Calculated properties

LDA predicts that silicon carbide (SiC) (space group No. 156) has a hole effective mass m_h* harmonically averaged over directions of 0.597 mₑ. In the lab, SiC (4H, P63mc) shows a hole mass of 1 m_e (300 K).
WC predicts that KNaNb2O6 (space group Cm) (remark: doubtful) has a hole effective mass m_h* harmonically averaged over directions of 1.540 mₑ.
PBEsol predicts that VTiTaB3 (space group No. 44) (fixed VTiTaC3 cell) has a mean density of states in a window of roughly ±0.2 eV centred on E_F of 0.259 states/eV per atom.
PET-OMat-S (machine-learned potential) predicts that SrMnNiSi2 (space group C2) has an average volume per atom of 17.0 Å^3/atom.
HLE17 gives AgAu3Bi4O8 (space group No. 44) a hole effective mass m_h* harmonically averaged over directions of 1.895 mₑ.
HSE06 predicts that Zn3V2O8 (space group R-3m) (+2% biaxial strain in the (0001) plane) has a calculated lowest direct bandgap of 4.694 eV, an elastic strain energy of 5.563 meV atom⁻¹ and a direction-averaged in-plane stress σ_ip (positive for tension) of 3.902 GPa. Experiment gives unstrained Zn3V2O8 (Cmce) a band gap of 2.96 eV (powder, UV-vis absorption edge with integrating sphere).
HSE12s predicts that AuAg2Sn4 (space group C2/m) (+1.5% biaxial strain in the (001) plane) has a calculated energy gap of 0.00 eV.
SevenNet-0 (machine-learned potential) gives Sc2Zr6SO (space group No. 225) an E_form of -0.82 eV atom⁻¹.